Simulation summary

Calculations on Nb₂KrF₁₂ (P-1) with r2SCAN+rVV10 yield a cell volume per atom of 15.2 A^3/atom. Calculations on Ba₇PbO₈ (R3m) with r²SCAN yield a cell volume per atom of 21.0 A^3/atom. In the lab, CaCN2 (R-3m) shows a volume of 14.54 Å³/atom (diffraction). With r²SCAN, we obtain for CaCN₂ (R-3m) a cell volume per atom of 14.5 A^3/atom. With r²SCAN, we obtain for KNaB₂Te₂O₁₀ (Pna2₁) a cell volume per atom of 11.8 A^3/atom. Calculations on Ca₄NiFeMo₂O₁₂ (P-1) with r2SCAN+U yield a cell volume per atom of 11.5 A^3/atom. With r2SCAN+rVV10, we obtain for Cs₃HfIBr₆ (P4/mbm) a cell volume per atom of 39.3 A^3/atom. With r2SCAN+rVV10, we obtain for Be2GaAlSbAsTe2 (P21) a cell volume per atom of 24.0 A^3/atom. Calculations on Na₂ZnSnO₄ (Pc) with r²SCAN yield a cell volume per atom of 14.5 A^3/atom. With r2SCAN+rVV10, we obtain for Cu₁₆Cd₈Sn₇MoTe₂₄Se₇Br (Cm) a cell volume per atom of 28.2 A^3/atom. With rev-vdW-DF2, we obtain for HgC₁₂F₂₃ (P-1) a cell volume per atom of 13.6 A^3/atom. Experimentally, HfTe5 (Cmcm) has a volume of 32.95 Å³/atom (diffraction). With r2SCAN+rVV10, we obtain for HfTe₅ (Cmcm) a cell volume per atom of 33.8 A^3/atom. With PBEsol, we obtain for Hf2SnN MAX phase (P63/mmc) a cell volume per atom of 16.3 A^3/atom. Calculations on Ba3Sr3Be2O8 (R32) with PBE0 yield a cell volume per atom of 16.1 A^3/atom. With r²SCAN, we obtain for ScAlB₂O₆ (C2/c) a cell volume per atom of 8.1 A^3/atom. Calculations on Cs₁₆W₇O₂₉ (P1) with r²SCAN yield a cell volume per atom of 25.2 A^3/atom. With r²SCAN, we obtain for Ca₃(BO₃)P (P6₃/mmc) a cell volume per atom of 16.4 A^3/atom.